Calculated properties

With r2SCAN+U, we obtain for LiYVO4 (space group P4/nmm) a cell volume per atom of 12 Å³/atom.

In the lab, Rb2ZrF6 (P-3m1) shows a volume of 17.60 Å³/atom (diffraction). With PBE0, we obtain for Rb2ZrF6 (space group I4/m) a cell volume per atom of 24 Å³/atom.

With r²SCAN, we obtain for Li2ZnGe2Si2 (space group I-4) a cell volume per atom of 17 Å³/atom.

In the lab, PtGe2 (Pnnm) shows a volume of 17.39 Å³/atom (diffraction). With GGA-PBE, we obtain for PtGe2 (space group Pa-3) a cell volume per atom of 19 Å³/atom.